DFT results

Within SCAN, wurtzite cadmium(II) sulfide [No. 186] (ε_[0001] = -1%, uniaxial) is found to have a volume of 25.0 Å³/atom. Experiment gives unstrained CdS (P63mc) a volume of 25.12 Å³/atom (diffraction).
cubic TiSe (titanium monoselenide) [No. 221] was studied in r2SCAN+D3(BJ), where its volume equals 16.0 Å³/atom. In the lab, TiSe (P63/mmc) shows a volume of 17.06 Å³/atom (diffraction).
Within r2SCAN, monoclinic Ag3 Ga1 In2 O6 [No. 12] is found to have a volume of 13.8 Å³/atom.
tetragonal calcium chloride was studied in PET-OMAD-S (machine-learned potential), where its volume equals 27.7 Å³/atom. As measured, CaCl2 (Pnnm) has a volume of 28.09 Å³/atom (diffraction).